Crystal & Symmetry & System & Functional & Remark & Result & observed \\
\hline
ScInSe3 & P2/m & - & hybrid DFT (HSE06) & - & mean first-shell distance ⟨R⟩ for the Se site 2.581 Å & - \\
BiAgCa & P$\bar{6}$m2, No. 187 & - & hybrid DFT (HSE06) & - & electronic DOS in a window of about ±0.2 eV centered on the Fermi energy 0.121 states/eV per atom & - \\
Ge4SSe2Te & I-4m2 & - & PET-MAD-S 1.6 (machine-learned potential) & - & lowest Γ-point phonon frequency excluding acoustic modes (imaginary reported as negative) -155.7 1/cm & - \\
Ga$_2$Mn$_2$Y & P4/nmm, No. 129 & - & SevenNet-0 (machine-learned potential) & without LO-TO splitting & highest optical phonon frequency at Γ 239 1/cm & - \\
Ga7N6Sb & R3m & - & SevenNet-0 (machine-learned potential) & without LO-TO splitting & highest optical phonon frequency at Γ 626 1/cm & - \\
Hf12Te3S & P1 & +3.6% biaxial strain in the (001) plane, other dimensions held & DFT (r2SCAN) & - & nearest-neighbor distance averaged over all atoms 2.836 Å; shortest bond length from Hf to its first coordination sphere 2.663 Å; maximum first-shell Hf–neighbour separation r$_{max}$ 3.720 Å & - \\
VI3 & C2/m & - & rVV10 & - & total magnetic moment per atom 0.5 μB/atom & VI3 (R-3): saturation moment per atom 0.3 μB (magnetization) \\
orthorhombic As1 Rb1 S3 & Immm & - & PET-MAD-S 1.6 (machine-learned potential) & - & cell volume per atom 29 Å3/atom & - \\
ordered In$_{0.5}$Al$_{0.5}$Cl$_3$ & C2, No. 5 & - & PET-MAD-S 1.6+D3(BJ) (machine-learned potential) & - & ΔE$_f$ -1.6 eV per atom & - \\
In$_7$GaAs$_4$Bi$_4$ & Pm, No. 6 & [010] axis strained uniaxially by -1% & DFT (r2SCAN) & - & cell volume per atom 32 Å3/atom & - \\
Ga$_8$Ni$_3$CoY$_4$ & Cm, No. 8 & - & r2SCAN+rVV10 & - & ΔE$_f$ -0.7 eV per atom & - \\
ZnLaGeI & R$\bar{3}$m, No. 166 & +2.4% equibiaxial strain in (0001) & HSE06+D3 & - & unit cell dimension a 4.448 Å; length of lattice vector c 42.72 Å; density ρ 5.497 g/cm^3; nearest-neighbor distance averaged over all atoms 2.898 Å; shortest bond length from Zn to its first coordination sphere 2.634 Å; maximum first-shell Zn–neighbour separation r$_{max}$ 2.657 Å & - \\
WNb$_3$Si$_2$C$_6$ & P3m1, No. 156 & - & BEEF-vdW & - & ΔE$_f$ 0.2 eV per atom & - \\
WZnSe$_4$ & P2/c, No. 13 & - & DFT (LDA) & doubtful: it includes the strain energy of another functional's geometry & ΔE$_f$ -0.2 eV per atom & - \\
ZnHgS2 & P21/m & - & r2SCAN+rVV10 & - & cell volume per atom 23 Å3/atom & - \\
Se$_2$S & P2$_1$, No. 4 & - & DD-PBE0 & - & calculated bandgap energy 2.6 eV & - \\
KCN & Cc, No. 9 & under an applied pressure of 0.5 GPa & hybrid DFT (HSE06) & - & calculated bandgap energy 6.9 eV & - \\
Bi$_4$As$_2$O$_3$ & P$\bar{3}$m1, No. 164 & - & mTASK & - & calculated bandgap energy 0.4 eV & - \\
Ru3PtNiAl5 & P4mm & +3% shear strain between [001] and [100] & MACE-MPA-0 (machine-learned potential) & - & strain energy E$_s$ 3.766 meV per atom; shear stress σ$_s$ 2.987 GPa & - \\
Au$_5$Cr$_3$ & Cmmm, No. 65 & -1.5% equibiaxial strain in (001) & DFT (r2SCAN) & not the ground state & calculated bandgap energy 0.0 eV & - \\
Hg$_5$Pb$_3$S$_8$ & P3m1, No. 156 & - & PET-OMat-S (machine-learned potential) & - & ΔE$_f$ -0.2 eV per atom & - \\
TiNbNi2Al4 & Pmm2 & - & DFT (PBEsol) & - & compression modulus 143 GPa & - \\
SnAuSc & P6$_3$/mmc, No. 194 & - & PET-MAD-S 1.6 (machine-learned potential) & - & lowest Γ-point phonon frequency excluding acoustic modes (imaginary reported as negative) -33.56 1/cm & - \\
IrMg$_2$Ca & Cmcm, No. 63 & +1% equibiaxial strain in (001) & DFT (r2SCAN) & - & unit cell dimension a 4.286 Å; lattice parameter b 10.49 Å; length of lattice vector c 7.939 Å; density ρ 5.228 g/cm^3; nearest-neighbor distance averaged over all atoms 2.785 Å; shortest bond length from Ir to its first coordination sphere 2.703 Å & - \\